DFT results

Task: estimate the WC result for rhombohedral sodium niobate (space group R3c, rhombohedral) (+2.4% biaxial strain in the (0001) plane).
Answer: volume 12.4 A^3/atom
In experiments on unstrained NaNbO3 (R3c), the volume is 11.93 Å³/atom (84 K, diffraction).

Task: estimate the PET-OMat-S+D3(BJ) (machine-learned potential) result for PbGeP2 (space group P3m1).
Answer: volume 26.8 A^3/atom